Simulation summary

WC predicts that cubic BTO (+1.8% shear, axes [001] and [110]) has a hole mass (harmonic mean over directions) of 1.101 m_e, an energy relative to the unstrained cell of 1.625 meV/atom and a shear stress of 2.288 GPa.

DFT (PBE) gives Bi2Mg2Ca [P-3m1] (ε_biax = +1% in the (0001) plane) a hole mass (harmonic mean over directions) of 0.087 m_e. Experiment gives unstrained Bi2Mg2Ca (P-3m1) a hole mass of 0.46 m_e (single crystal, density-of-states mass from room-temperature Seebeck and Hall data).

DFT-LDA gives ordered Mg0.5Zn0.5In2O4 [F-43m] (remark: doubtful) a hole mass (harmonic mean over directions) of 1.585 m_e.

DFT-LDA predicts that ordered Ge0.5Si2.5N4 [I-4] (ε_biax = +0.8% in the (001) plane) (remark: doubtful) has a hole mass (harmonic mean over directions) of 1.311 m_e.

WC predicts that Ga3In2AlN6 [Cm] has a hole mass (harmonic mean over directions) of 0.331 m_e.

DFT-LDA gives α-silicon nitride a hole mass (harmonic mean over directions) of 1.348 m_e.

DFT (PBE) predicts that Si [I-43m] (at 0.5 GPa) has a hole mass (harmonic mean over directions) of 0.417 m_e. In experiments on Si (phase not stated) at ambient pressure, the hole mass is 0.16 m_e (smallest effective mass).

GLLB-SC predicts that ordered Hf0.5Zr0.5Sn0.5Ge0.5O4 [Pm] (-1.5% [001] uniaxial strain) has a hole mass (harmonic mean over directions) of 1.969 m_e.

r2SCAN meta-GGA predicts that CdSnGe2O7 [C2] (-1% uniaxial strain along [100]) has a hole mass (harmonic mean over directions) of 2.289 m_e, an energy relative to the unstrained cell of 0.624 meV/atom and a uniaxial stress, positive in tension of -1.392 GPa.

MS2 predicts that ScIn2Al2N5 [R3m] has a hole mass (harmonic mean over directions) of 0.776 m_e.

r2SCAN meta-GGA gives ordered Hf0.5Ti0.5SiO4 [Pmmm] (ε_biax = -4.5% in the (010) plane) a hole mass (harmonic mean over directions) of 2.091 m_e and a mean in-plane stress, positive in tension of -38.02 GPa.

DFT (PBE) gives a sheet of hafnium disulfide (HfS2) a hole mass (harmonic mean over directions) of 0.260 m_e.

r2SCAN meta-GGA predicts that Rb12IClBr10 [C2/m] (remark: doubtful) has a hole mass (harmonic mean over directions) of 1.325 m_e.

DFT (PBE) predicts that ordered Hf0.5Zr0.5GeO4 [I-4] (remark: doubtful) has a hole mass (harmonic mean over directions) of 1.471 m_e.

r2SCAN meta-GGA predicts that GaInZn3O6 [R3m] has a hole mass (harmonic mean over directions) of 0.850 m_e.

DFT (PBE) predicts that Mg2Sn2GeO8 [C2/m] has a hole mass (harmonic mean over directions) of 2.721 m_e.